Compound & Symmetry & Case & Method & Volume per atom [Å3/atom] & experimental value \\
\hline
Ti2NbVSi4 & Pmmm & - & DFT-LDA & 14 & - \\
Nb$_{7}$Cu & I4/mmm & - & GFN1-xTB (tight binding) & 18 & - \\
Fe$_{3}$InSn$_{2}$ & P6/mmm & pressurized to 8 GPa & MACE-MPA-0 (machine-learned potential) & 17 & - \\
Li$_{2}$TeCl$_{6}$ & P-31m & ε_[1-100] = +3%, uniaxial & rev-vdW-DF2 & 24 & - \\
NiSiP2 & P-4m2 & C222 order & r²SCAN & 17 & - \\
SiTe & Cmc2$_{1}$ & ε_[001] = +0.75%, uniaxial & rev-vdW-DF2 & 29 & - \\
anticotunnite Li$_{2}$O & - & biaxially strained by +3% in the (100) plane & HSE & 8 & unstrained Li2O (Fm-3m): volume 8.18 Å³/atom (diffraction) \\
HfB$_{12}$ & Fm-3m & - & PET-OMat-S (machine-learned potential) & 8 & - \\
HfPbSi2O8 & P3 & - & r²SCAN & 21 & - \\
Ti2ZrMoSe8 & C2/m & +1.5% biaxial strain in the (100) plane & r2SCAN+rVV10 & 23 & - \\
Al$_{5}$Sb$_{3}$Se$_{3}$ & Pmm2 & ε_[010] = +2.4%, uniaxial & GGA-PBEsol & 28 & - \\
Ga$_{3}$Al$_{2}$P$_{4}$As & R3m & biaxially strained by +1.5% in the (0001) plane & r²SCAN & 21 & - \\
Bi$_{3}$SbSeTe$_{5}$ & Pm & - & r2SCAN+D3(BJ) & 33 & - \\
Li$_{2}$Sn$_{2}$Se$_{3}$ & C2/m & - & r²SCAN & 25 & - \\
TiTa$_{2}$Mo & Fm-3m & - & PET-OMat-S (machine-learned potential) & 17 & - \\
C8H18N2S4 & C2/m & - & rVV10 & 11 & - \\